First-principles data

| formula | space group | case | theory | remark | result | experiment |
|---|---|---|---|---|---|---|
| triclinic Mn8BeCa7Te8O48 | #1 | - | r²SCAN+U | the magnetic order is undecided | site magnetic moment (max.) 3.40 μ_B; net magnetization 0.16 T; energy advantage of parallel spin alignment over the best alternative arrangement 0.0 meV per magnetic atom | - |
| monoclinic IrCoGe2 | #11 | - | DFT (r2SCAN) | - | bulk modulus K 161 GPa | - |
| AgCuCdGeSe4 | I-4 | - | the study of doping limits (r²SCAN+rVV10, against HSE06's band edges) | - | n-type doping limit below the conduction band minimum 0.15 eV; p-type doping limit above the VBM 0.33 eV | - |
| tetragonal Mo2WSi | #131 | - | RPBE | −1.79 eV and −1.36 eV on other faces | E_ads(N) from RPBE -1.67 eV | - |
| tetragonal Ga2Ir2La | #129 | (112) surface plane | DFT (r2SCAN) | - | surface formation energy 1.35 J m-2 | - |
| orthorhombic W5Hf3Se10Cl6F6 | #38 | - | r²SCAN+rVV10 | - | V/N 23.3 Å3/atom | - |
| tetragonal Be3Ni9Si4 | #123 | - | DFT (r2SCAN) | - | V/N 10.0 Å3/atom | - |
| monoclinic BeCs2SiTe4 | #5 | - | a fit to the RPA's screening (on r²SCAN's bands) | - | inverse range of the dielectric screening 1.11 Å⁻¹ | - |
| orthorhombic Al6Ag2AsP3S4 | #26 | - | hybrid DFT (HSE06) | - | valence-band N_v*K* at the HSE06 level 1.8; HSE06 hole effective mass along the lightest direction 0.27 m_e; HSE06 hole effective mass along the heaviest direction 3.45 m_e; smallest HSE06-calculated vertical energy distance from the hole band to the next band near the VB edge 0.06 eV; assured valence-band Fermi surface complexity factor N_v*K* from HSE06 1.8; assured m*_DOS,h (HSE06) 0.97 m_e | - |
| rhombohedral Sb2Te3 | R-3m | - | r²SCAN+D4 | - | V/N 33.1 Å3/atom | volume 31.24 Å³/atom (diffraction) |
| hexagonal Ga2Sr3Ba3N6 | #174 | - | DFT (r2SCAN) | - | crystal density 5.03 g/cc; energy above the lowest-energy combination of other phases 30 meV/atom; E_coh 3.99 eV/atom | - |
| trigonal Mo2HfO8 | #163 | - | r²SCAN+rVV10 | - | crystal density 4.96 g/cc; energy above the lowest-energy combination of other phases 22 meV/atom; E_coh 6.33 eV/atom | - |